Simulation summary

Ga7Te10 in R32 | LDA (remark: doubtful: it includes the strain energy of another functional's geometry) | formation enthalpy -0.25 eV/atom; vs observed: formation enthalpy = -958 kJ/mol, or -0.584 eV per atom (relying on a tabulated enthalpy of Ga₂Te₃, at 298 K, by the electromotive force method)
NiV5 in Cmmm | MACE-MPA-0 (machine-learned potential) | formation enthalpy -0.07 eV/atom
Rb2PoBr6 in Fm-3m | HSE06 | formation enthalpy -1.25 eV/atom
Rh3Ta2 in Fdd2 | PET-OMat-S (machine-learned potential) | formation enthalpy -0.47 eV/atom
Cl6CoLiRb2 in P-3m1 | PET-OMat-S (machine-learned potential) | formation enthalpy -1.60 eV/atom
AlCa2CuZn2 in Cmcm | OFR2 (remark: doubtful: it includes the strain energy of another functional's geometry) | formation enthalpy -0.27 eV/atom
Y3ScO6 in R-3 | WC (remark: doubtful: it includes the strain energy of another functional's geometry) | formation enthalpy -3.78 eV/atom
TaSeTe in P3m1 | rev-vdW-DF2 (remark: doubtful: it includes the strain energy of another functional's geometry) | formation enthalpy -0.52 eV/atom
Al4Co5Ta in P4/mmm | HSE06 (remark: doubtful: it includes the strain energy of another functional's geometry) | formation enthalpy -0.37 eV/atom
Ca2SrZn9 in R-3m | PET-OMat-S (machine-learned potential) | formation enthalpy -0.25 eV/atom
Mo2S8TaTi in P-6m2 | HSE06 (remark: doubtful: it includes the strain energy of another functional's geometry) | formation enthalpy -1.07 eV/atom
Mg3Ga in R-3m | r2SCAN | formation enthalpy -0.09 eV/atom
CdInAsS in R3m | HSE06 | formation enthalpy -0.55 eV/atom
V2Ni3PtSi6 in Fmm2 | PBEsol | formation enthalpy -0.40 eV/atom
C2Nb3 in R-3c | PET-OMat-S (machine-learned potential) | formation enthalpy -0.53 eV/atom
In2Mg in C2/c | r2SCAN | formation enthalpy -0.09 eV/atom
CdHgO2 in R-3m | LDA | formation enthalpy -0.91 eV/atom
As2Rh in P2_1/c | MS2 (remark: doubtful: it includes the strain energy of another functional's geometry) | formation enthalpy -0.57 eV/atom
CuIrTi4 in P4/mmm | PBEsol | formation enthalpy -0.40 eV/atom
HfNbTa in P3m1 | HSE06 (remark: doubtful: it includes the strain energy of another functional's geometry) | formation enthalpy 0.09 eV/atom
SrLaZn2Si2 in P-3m1 | PET-OMat-S (machine-learned potential) | formation enthalpy -0.55 eV/atom
In2MgY3Zn3 in Amm2 | PET-OMAD-S (machine-learned potential) | formation enthalpy -0.45 eV/atom
Ag4Cd2GeS8Sn in Pm | PBEsol | formation enthalpy -0.35 eV/atom
N6TaTi5 in C2/m | HSE06 (remark: doubtful: it includes the strain energy of another functional's geometry) | formation enthalpy -1.70 eV/atom
As2SbSn in R3m | HSE06 (remark: doubtful: it includes the strain energy of another functional's geometry) | formation enthalpy 0.08 eV/atom
Ca3CdZn2N2As2 in Pm | PBEsol | formation enthalpy -0.67 eV/atom
CaGe2PdPt in I-4m2 | r2SCAN+SOC | formation enthalpy -0.76 eV/atom
BaIO6Rh in P312 | SevenNet-l3i5 (machine-learned potential) | formation enthalpy -1.16 eV/atom
AlAs3Ga5N3 in P31m | HSE06 (remark: doubtful: it includes the strain energy of another functional's geometry) | formation enthalpy -0.23 eV/atom
MgN4W2Zn in Imm2 | PET-OMAD-S (machine-learned potential) | formation enthalpy -0.77 eV/atom
AlInSe2 in P-1 | PBEsol | formation enthalpy -0.63 eV/atom
Ag2GeS4Si in Pmn2_1 | PBEsol | formation enthalpy -0.36 eV/atom